{"formula": "ordered Si0.5Sn0.5", "sg": "P6_3mc", "xc": "r2SCAN meta-GGA", "V/N [Å^3/atom]": 27.2}
{"formula": "CaPtPdGa2", "sg": "P4/nmm", "xc": "r2SCAN meta-GGA", "V/N [Å^3/atom]": 18.6}
{"formula": "BaPtZn", "sg": "P-6m2", "xc": "r2SCAN+SOC", "V/N [Å^3/atom]": 26.1}
{"formula": "diphosphorus trisulfide (P2S3)", "sg": "P2_1/c", "xc": "HSE06+D3", "V/N [Å^3/atom]": 24.0}
{"formula": "Hf4Zr4Mo3WIr4", "sg": "P-43m", "xc": "HSE06 hybrid DFT", "V/N [Å^3/atom]": 17.6}
{"formula": "AgNi2Cu2", "sg": "Fmm2", "xc": "r2SCAN meta-GGA", "V/N [Å^3/atom]": 12.3}
{"formula": "Ti3WRu4", "sg": "R-3m", "xc": "SevenNet-0 (machine-learned potential)", "V/N [Å^3/atom]": 14.8}
{"formula": "AlSiTe", "sg": "C2/m", "xc": "rev-vdW-DF2", "V/N [Å^3/atom]": 27.2}
{"formula": "ordered Mg0.25Zn0.75S", "sg": "Cm", "xc": "DFT (PBEsol)", "V/N [Å^3/atom]": 20.0}
{"formula": "tungsten telluride (WTe2)", "sg": "Pnma", "xc": "HSE06+D3(BJ)", "remark": "doubtful: the cell's symmetry or starting geometry may have kept it from a lower structure", "V/N [Å^3/atom]": 23.8}
{"formula": "Mg3Y3AuCu2", "sg": "P-62m", "xc": "DFT (PBEsol)", "V/N [Å^3/atom]": 21.2}
{"formula": "RhIr3", "sg": "Fmmm", "xc": "DFT (PBEsol)", "V/N [Å^3/atom]": 13.9}
{"formula": "RhNi2Al3", "sg": "P4/mmm", "xc": "r2SCAN meta-GGA", "V/N [Å^3/atom]": 12.3}
{"formula": "KLaSSe", "sg": "R3m", "xc": "DFT (PBEsol)", "V/N [Å^3/atom]": 29.7}
{"formula": "Sr2ScTiO6", "sg": "Fm-3m", "xc": "vdW-DF-cx", "V/N [Å^3/atom]": 12.8}
{"formula": "Mg3LaY2Ag3", "sg": "Amm2", "xc": "PET-OMat-S (machine-learned potential)", "V/N [Å^3/atom]": 24.6}
{"formula": "Ba4PtP", "sg": "C2/c", "xc": "r2SCAN meta-GGA", "V/N [Å^3/atom]": 47.8}
{"formula": "Fe4PdPtB4", "sg": "P4/m", "xc": "r2SCAN meta-GGA", "V/N [Å^3/atom]": 9.9}
{"formula": "willemite-type zinc germanate", "xc": "rigid-ion Morse (force field)", "V/N [Å^3/atom]": 13.2, "measured": "volume 13.41 Å³/atom (diffraction)"}
{"formula": "Cs2In2As2O", "sg": "C2/m", "xc": "vdW-DF3-opt2", "V/N [Å^3/atom]": 29.5}
{"formula": "K3Na3Cd3Sn2PbS12", "sg": "C2", "xc": "PET-OMAD-S (machine-learned potential)", "V/N [Å^3/atom]": 26.7}
{"formula": "potassium monoxide (K2O)", "sg": "P4_2/mnm", "xc": "optB88-vdW", "V/N [Å^3/atom]": 25.6, "measured": "K2O (Fm-3m): volume 22.22 Å³/atom (diffraction)"}
{"formula": "CaMgGa3", "sg": "I-4m2", "xc": "MACE-MPA-0 (machine-learned potential)", "V/N [Å^3/atom]": 21.4}
{"formula": "V2Ni10AsP", "sg": "I4/mmm", "xc": "r2SCAN meta-GGA", "V/N [Å^3/atom]": 11.7}